Calculations on TiNbVW (F-43m) (at 1.5 GPa) with r2SCAN+D3(BJ) yield an average volume per atom of 15.5 Å³/atom.
Calculations on ZnSnBi₂ intermetallic (I4̄2d) with r²SCAN yield an average volume per atom of 34.7 Å³/atom.
Calculations on CO₂ (P4₂/mnm) (pressure: 2 GPa) with LDA yield an average volume per atom of 11.2 Å³/atom. In the lab, CO2 (Pa-3) at ambient pressure shows a volume of 14.82 Å³/atom (150 K, diffraction).
Calculations on ZrPtGeSi (Pmn2₁) with GGA-PBEsol yield an average volume per atom of 16.6 Å³/atom.